First-principles data

ZrGeO4 (I41/a), La substituting for Zr, 1 in 4 by r2SCAN+rVV10 → total magnetic moment per cell 1 Bohr magnetons, maximum local spin moment 0.225 Bohr magnetons
hexagonal Ti3Ni3Ge2Si (P-62m, #189) by GGA-PBEsol → single-crystal elastic constant C33 270.7 GPa, single-crystal elastic constant C44 123.8 GPa, Poisson's ratio (Voigt–Reuss–Hill average) 0.275, longitudinal wave velocity of the polycrystalline aggregate 6.682 km s⁻¹, v_t (polycrystal) 3.723 km s⁻¹, Θ_D (elastic) 521.9 K
Zr3TiWSi3 (P-6c2), Hf substituting for Zr, 1 in 12 by GGA-PBEsol → energy of substitution 0.09 eV
(100)-oriented tetragonal V-Pt compound VPt7 surface (I4/mmm, #139), 3.9 Å thick film by PBEsol+SOC → density of states within about 0.2 eV of the Fermi energy 1.219 states/eV per atom, maximum local spin moment 0.000 Bohr magnetons
monoclinic hafnium vanadium tin sulfide (HfVSnS6) (Cm, #8) by PET-OMat-S+D3(BJ) (machine-learned potential) (remark: without LO-TO splitting) → highest-frequency Γ mode without LO–TO splitting 339 1/cm
(110)-oriented tetragonal BeGeSb2 surface (I-42d, #122), 6.2 Å thick film by HSE (remark: doubtful: the run may have ended in a false, metastable or unconverged electronic or spin state) → calculated energy band gap 0.00 eV
Cd2STe (Pmc21), (010) surface, 7.5 Å film by MS1 → ionization potential 5.24 eV
(010)-oriented orthorhombic BeSiN2 surface (Pna2_1, #33), 8.6 Å thick film by HSE → calculated energy band gap 4.81 eV
(100)-oriented tetragonal Rh-Ga compound Rh3Ga surface (I4/mmm, #139), 7.7 Å thick film by GGA-PBEsol → E_surf 2.34 J/m²
monoclinic Sn2Ge3STe4 (Cm, #8) by MVS → E_onset (α = 10 μm⁻¹) 0.927 eV, R(589 nm) 60.77 %, index of refraction at 589 nm 4.744, imaginary part of the refractive index at 589 nm 3.922, index of refraction at 193 nm 1.374, imaginary part of the refractive index at 193 nm 2.090
WPd5Pt3 (Imm2) by PET-OMAD-S (machine-learned potential) → v_t (polycrystal) 2.233 km s⁻¹, Θ_D (elastic) 304.9 K
SrCuGe (P63/mmc), (11-20) surface, 6.2 Å film by HISS → work function φ 3.15 eV
alpha-La2W2O9 by TPSS (remark: doubtful: it includes the strain energy of another functional's geometry) → formation enthalpy -2.76 eV atom⁻¹ [experiment: formation enthalpy = -3707 kJ/mol]
RuAl2 (I4/mmm), Mn substituting for Al, 1 in 32 by r2SCAN+rVV10 → energy of substitution 1.04 eV
Fr2CdTe2 (Ibam), S substituting for Te, 1 in 12 by r2SCAN+rVV10 → calculated width of the largest electronic gap close to E_F 1.998 eV, calculated E_gap (HOMO-LUMO) 1.998 eV
MoRhPt (I4mm) by r²SCAN → unit-cell parameter a 2.748 Å, c-axis lattice parameter 11.71 Å
(100)-oriented orthorhombic Ta-Sn compound TaSn2 surface (Fddd, #70), 5.6 Å thick film by HSE → density of states within about 0.2 eV of the Fermi energy 0.473 states/eV per atom
monoclinic Co-Pd-Ni compound Co3Pd2Ni5 (Cm, #8), neutral Co-on-Pd antisite (next to 5 Co, 3 Ni and 5 Pd), 30-atom simulation cell by GGA-PBEsol → density of states within about 0.4 eV of the Fermi energy 1.264 states/eV per atom, spin polarisation near the Fermi level -68.16 %, total magnetic moment per cell 28.96 Bohr magnetons, maximum local spin moment 1.887 Bohr magnetons
cubic Rh-Au compound RhAu7 (Fm-3m, #225), substitutional Ag on the Au site (next to 12 Au), 1 of 28 replaced by optB88-vdW (remark: doubtful: it includes the strain energy of another functional's geometry) → energy of substitution -0.27 eV
tetragonal lithium oxide (Li2O) (P4_2/mnm, #136), (001) face, 18.4 Å thick film by r²SCAN → calculated energy band gap 3.65 eV [experiment: bulk Li2O (Fm-3m): optical gap = 6.6 eV (optical absorption)]
In2Al2PAs3 (Amm2), neutral As vacancy (site 1 of 2), 32-atom cell, from the pure elements by GGA-PBEsol → formation energy 2.92 eV
monoclinic MgZn3SeTe3 (Cm, #8) by HSEsol → calculated width of the largest electronic gap close to E_F 1.818 eV, calculated E_gap (HOMO-LUMO) 1.818 eV
tetragonal Ba-Hg compound Ba2Hg (I4/mmm, #139), substitutional In on the Hg site, 1 of 9 replaced by rev-vdW-DF2 → density of states within about 0.4 eV of the Fermi energy 0.921 states/eV per atom
hexagonal barium copper antimonide (BaCuSb) (P6_3/mmc, #194), (11-20) face, 9.1 Å thick film by N12-SX → ionization potential 3.36 eV